According to DFT (r2SCAN), TiCo$_{3}$B$_{2}$ [P6/mmm, No. 191] (ISPIN = 1) has a calculated band gap of 0.0 eV.
According to DFT (r2SCAN), Th(PO$_{4}$)F [Pnma, No. 62] has a magnetic moment of 0.0 μB per atom.
According to DFT (r2SCAN), Mg$_{2}$PN$_{3}$ [Cc, No. 9] has a density of 3.09 g/cm³, an energy above competing phases of 85 meV/atom and a cohesive energy of 4.57 eV/atom.
At the HSEsol level, KNa$_{2}$Zn$_{3}$Sb$_{3}$ [P$\bar{6}$2m, No. 189] shows a formation energy of -0.4 eV per atom.
According to r2SCAN+rVV10, ZrTeI [R$\bar{3}$m, No. 166] has a largest atomic moment of 0.46 μB, a magnetisation of 0.11 T, a size of the spin polarisation at Fermi level of 68 % and a lead of parallel spins over the best other order of 0.0 meV per magnetic atom.
At the DFT (r2SCAN) level, NdZn2Ga2 [I4/mmm] shows a density of 7.34 g/cm³ and a states at Fermi level of 0.266 per eV per atom.
At the DFT (r2SCAN) level, Mn$_{4}$FeSb$_{4}$As [C2/c, No. 15] shows a magnetic moment of 1.7 μB per atom.
At the DFT (r2SCAN) level, Rb$_{4}$Na$_{6}$Cd$_{2}$O$_{7}$ [R$\bar{3}$, No. 148] shows a volume of 20 Å³ per atom.
At the r2SCAN+rVV10 level, Tl$_{2}$Pt$_{3}$S$_{4}$ [P2/m, No. 10] shows an energy above competing phases of 34 meV/atom.
At the r2SCAN+rVV10 level, Cs$_{2}$CdTe$_{4}$ [I$\bar{4}$2d, No. 122] shows a volume of 45 Å³ per atom.
According to hybrid DFT (HSE06), KOsO$_{4}$Cl [F$\bar{4}$3m, No. 216] has a calculated band gap of 2.9 eV.
According to hybrid DFT (HSE06), Na4NiO4 [Cmcm] has a band gap by HSE06 of 1.93 eV.
According to DFT (r2SCAN), KCeSe$_{4}$ [P4/nbm, No. 125] has a formation energy of -1.4 eV per atom.
At the DFT (r2SCAN) level, ferroelectric orthorhombic hafnium(IV) oxide shows a volume of 11 Å³ per atom. As measured, HfO2 (P21/c) has a volume of 11.53 Å³/atom (diffraction).
At the hybrid DFT (HSE06) level, strontium ferrate(IV) (SrFeO$_{3}$) [R$\bar{3}$m, No. 166] shows a band gap by HSE06 of 0.83 eV. Measurements on SrFeO3 (Pm-3m) find a band gap of 0.0 eV (film, ellipsometry).
At the r2SCAN+D4 level, Cl2O [I41/amd] shows a formation energy of 0.2 eV per atom.
At the r2SCAN+rVV10 level, CsCrBr3 [C2/m] shows a magnetic moment of 0.0 μB per atom.
At the DFT (r2SCAN) level, Cu$_{2}$MgS$_{2}$ [C2, No. 5] shows a density of 3.82 g/cm³, an energy above competing phases of 93 meV/atom and a cohesive energy of 3.79 eV/atom.
At the DFT (r2SCAN) level, Zn$_{3}$TaO$_{3}$F$_{5}$ [Pmm2, No. 25] shows a formation energy of -2.7 eV per atom.
According to DFT (r2SCAN), TlGd$_{3}$O$_{6}$ [C2/m, No. 12] has a lead of parallel spins over the best other order of -3 meV per magnetic atom.
At the DFT (PBE) level, dimagnesium diborate (Mg$_{2}$B$_{2}$O$_{5}$) [P$\bar{1}$, No. 2] shows a volume of 10 Å³ per atom. Experiment gives it a volume of 9.57 Å³/atom (diffraction).
According to DFT (r2SCAN), Re2Ti2SrBa3O12 [I-42d] has a density of 7.53 g/cm³ and a cohesive energy of 6.20 eV/atom.
At the r2SCAN+rVV10 level, CsYS$_{2}$ [P6$_{3}$/mmc, No. 194] shows a volume of 29 Å³ per atom.
According to G0W0@r2SCAN, before the exciton, Rb2S3 [Cmc21] has a calculated band gap by G0W0, before the exciton of 3.38 eV.
At the r2SCAN+U level, CuNiMn3O8 [R3m] shows a calculated band gap of 0.0 eV.
At the PBEsol+DMFT at 600 K level, Mn3YLa2P3O3 [Cmme] shows a magnetic ions' share of the states at the poorer edge of that gap of 32 %.
According to DFT (r2SCAN), K$_{2}$LiTlCl$_{6}$ [Fm$\bar{3}$m, No. 225] has a magnetic moment of 0.0 μB per atom.
At the r2SCAN+U+rVV10 level, La$_{2}$NiReO$_{6}$ [R$\bar{3}$, No. 148] shows a calculated least direct gap of 2.06 eV.
According to hybrid DFT (HSE06), K$_{2}$Cu$_{2}$TiS$_{4}$ [P4$_{2}$/mcm, No. 132] has a calculated band gap of 2.6 eV. As measured, K2Cu2TiS4 (P42/mcm) has a band gap of 2.04 eV (optical absorption).
According to DFT (PBE), Sr$_{3}$Sc$_{4}$O$_{9}$ [R3, No. 146] has a calculated least direct gap of 3.84 eV.
At the DFT (r2SCAN) level, Ta3VOs2Ge3 [Ima2] shows a density of 14.40 g/cm³, an energy above competing phases of -20 meV/atom, a cohesive energy of 6.62 eV/atom and a states at Fermi level of 0.26 per eV per atom.
At the DFT (PBEsol) level, indium monoantimonide (InSb) [Pa$\bar{3}$, No. 205] shows a magnetic moment of 0.0 μB per atom.